Simulation summary

Task: estimate the DFT-PBEsol result for KEuPt2As2 [P-3m1].
Answer: E$_{f}$ -0.75 eV/atom

Q: What does DFT-r2SCAN give for MgRuP$_{2}$ [R3m]?
A: The average volume per atom is 20.5 Å^3/atom.

Q: What does DFT-PBEsol give for wurtzite CdS [P6$_{3}$mc] (+3% biaxial strain in the (0001) plane)?
A: The elastic strain energy is 12.73 meV/atom and the average in-plane stress (tensile positive) is 2.743 GPa.

Q: What does vdW-DF give for Rh$_{2}$S$_{3}$ [R$\bar{3}$c] (at 6 GPa)?
A: The average volume per atom is 16.9 Å^3/atom.
When Rh2S3 (Pbcn) at ambient pressure is measured, the volume is 15.54 Å³/atom (diffraction).

Task: estimate the optB88-vdW result for Co$_{2}$Cu$_{2}$Al [Imm2] (-1.5% uniaxial strain along [100], other dimensions held).
Answer: near-Fermi-level density of states (DOS, window half-width ≈ 0.2 eV) 0.655 states/eV per atom, spin polarisation in the vicinity of the Fermi level -36.47 % and maximum local spin moment 1.381 μ_B

Q: What does revPBE give for LaPdInGa [Cmmm] (remark: doubtful: it includes the strain energy of another functional's geometry)?
A: The E$_{f}$ is -0.66 eV/atom.

Task: estimate the MACE-MPA-0 (machine-learned potential) result for Ca$_{2}$SnPbO$_{6}$ [P4/mmm].
Answer: average volume per atom 14.4 Å^3/atom

Q: What does PW91 give for ordered Cd$_{0.5}$Hg$_{0.5}$S$_{0.25}$Te$_{0.75}$ [Pm] (-1.2% biaxial strain in the (100) plane)?
A: The average volume per atom is 33.6 Å^3/atom.

Task: estimate the HSE06@PBE result for RbLaSn2O6 [P4/mmm].
Answer: calculated E$_{g}$ 2.97 eV

Task: estimate the TPSS result for PbRuO4 [Cmmm] (at 12 GPa).
Answer: magnetic moment 0.00 μ_B/atom

Q: What does PET-OMAD-S (machine-learned potential) give for Mg2STe [R3m]?
A: The shear modulus (VRH average) is 13.28 GPa, the VRH-averaged elastic modulus E is 36.06 GPa, the c$_{11}$ is 65.14 GPa, the c$_{12}$ is 33.85 GPa, the c$_{13}$ is 27.19 GPa and the c$_{33}$ is 73.59 GPa.

Q: What does DFT-PBE give for EuGa$_{3}$Al [I4mm] (+2.4% uniaxial strain along [001])?
A: The magnetic moment is 1.38 μ_B/atom.

Q: What does DFT-PBEsol give for AgIn [C2/m] (+1.5% biaxial strain in the (001) plane)?
A: The near-Fermi-level density of states (DOS, window half-width ≈ 0.2 eV) is 0.329 states/eV per atom, the Fermi velocity averaged over the Fermi surface is 11.78 10⁵ m/s and the average in-plane stress (tensile positive) is 1.300 GPa.

Q: What does DFT-PBE give for Li2AgGe [R-3m] (at 6 GPa)?
A: The relative volume change is -8.948 %.

Q: What does DFT-PBE give for ScCdInO$_{4}$ [R3m] (-3% biaxial strain in the (11-20) plane, other dimensions held) (remark: doubtful)?
A: The harmonic average of the effective mass of holes over crystal directions is 1.614 m0.

Q: What does PW91 give for alpha-Ta?
A: The c$_{44}$ is 69.22 GPa, the polycrystalline Poisson's ratio ν (Hill average) is 0.358, the longitudinal sound speed in the polycrystalline material is 4.124 km/s, the polycrystalline transverse sound velocity is 1.937 km/s and the θ$_{D}$ from elastic constants is 246.2 K.
As measured, it has a C44 of 82.6 GPa (cubic, single crystal, 298 K), a Poisson's ratio of 0.342 (fiber), a longitudinal speed of sound of 4240 m/s, or 4.24 km/s (bcc (A2)), a transverse speed of sound of 2040 m/s, or 2.04 km/s (polycrystal) and a Debye temperature of 247 K (bcc, 0 K).

Task: estimate the AM05 result for CaFeOS [Cmcm].
Answer: near-Fermi-level density of states (DOS, window half-width ≈ 0.2 eV) 0.660 states/eV per atom, spin polarisation in the vicinity of the Fermi level -81.86 % and maximum local spin moment 3.299 μ_B

Q: What does DFT-PBEsol give for Al$_{2}$RuFeO$_{6}$ [R3] (remark: doubtful: the average over energy may be far from the value at the Fermi level itself, and can even change the other way)?
A: The near-Fermi-level density of states (DOS, window half-width ≈ 0.2 eV) is 0.745 states/eV per atom and the spin polarisation in the vicinity of the Fermi level is -7.62 %.

Task: estimate the DFT-PBEsol result for Sc$_{2}$Ti$_{2}$O$_{7}$ [C2/m] (+0.75% biaxial strain in the (010) plane).
Answer: average volume per atom 13.1 Å^3/atom

Task: estimate the PBE+D3(BJ) result for Zn$_{2}$PBr [R3m].
Answer: B$_{0}$ 37 GPa

Task: estimate the GFN1-xTB (tight binding) result for NbW$_{2}$MoS$_{8}$ [P3m1].
Answer: average volume per atom 17.0 Å^3/atom

Q: What does DFT (LDA) give for WMo$_{2}$ [P$\bar{3}$m1] (+3.6% biaxial strain in the (0001) plane)?
A: The calculated E$_{g}$ is 0.00 eV.

Q: What does RPBE give for WMnZn [Ama2]?
A: The near-Fermi-level density of states (DOS, window half-width ≈ 0.4 eV) is 0.962 states/eV per atom.

Task: estimate the DFT-PBEsol result for a sheet of ZrTi2SnS8 (+1% biaxial strain in its plane).
Answer: calculated minimum direct energy gap 0.571 eV